Calculated properties

hexagonal NbFeS4 [P-6m2], spin-polarized, FM; PBE+D3(BJ); volume: 17.2 Å³/atom
rhombohedral TaCrN2 [R-3m]; DFT (PBEsol); volume: 9.4 Å³/atom
orthorhombic MoW5N6 [Imm2], under biaxial strain of +1.5% in the (001) plane; PET-OMAD-S (machine-learned potential); volume: 10.2 Å³/atom
KLi3GeO4 [P-1]; DFT (PBEsol); volume: 11.2 Å³/atom
antiperovskite Sc3InB [Pm-3m], at 6 GPa; DFT (PBEsol); volume: 18.7 Å³/atom [experimental value: Sc3InB (Pm-3m) at ambient pressure: volume = 18.96 Å³/atom (diffraction)]
tetragonal ordered MgS0.5Se0.5 [P4/mmm], -1.5% strain applied along the [110] axis; r2SCAN meta-GGA; volume: 18.8 Å³/atom
tetragonal Al4Ni15Ti [P4/mmm], under biaxial strain of +0.75% in the (110) plane; PET-OMat-S (machine-learned potential); volume: 11.4 Å³/atom
spinel MgGa2O4 [Fd-3m], +1% biaxial strain in the (001) plane; GFN1-xTB (tight binding); volume: 11.1 Å³/atom
cubic ZnPtZr6 [Pm-3]; SevenNet-0 (machine-learned potential); volume: 20.5 Å³/atom
rhombohedral AlGa2LuS6 [R3], under biaxial strain of +4.5% in the (0001) plane; MACE-MPA-0+D3(BJ) (machine-learned potential); volume: 20.1 Å³/atom
tetragonal Sn2Ag3Cu3 [P4mm]; r2SCAN meta-GGA; volume: 16.8 Å³/atom
orthorhombic CdAu4K2S4 [Ibam], under biaxial strain of +1.5% in the (010) plane; PET-MAD-S 1.6 (machine-learned potential); volume: 25.3 Å³/atom [experimental value: unstrained CdAu4K2S4 (Ibam): volume = 24.60 Å³/atom (diffraction)]
rhombohedral CuSbTeSe [R3m]; r2SCAN meta-GGA; volume: 26.6 Å³/atom
rhombohedral NbWC [R3m]; PET-MAD-S 1.6 (machine-learned potential); volume: 13.2 Å³/atom
rhombohedral Pb5P [R32]; DFT (PBE); volume: 28.9 Å³/atom
α-Ti [P63/mmc]; r2SCAN meta-GGA; volume: 17.3 Å³/atom [experimental value: volume = 17.64 Å³/atom (diffraction)]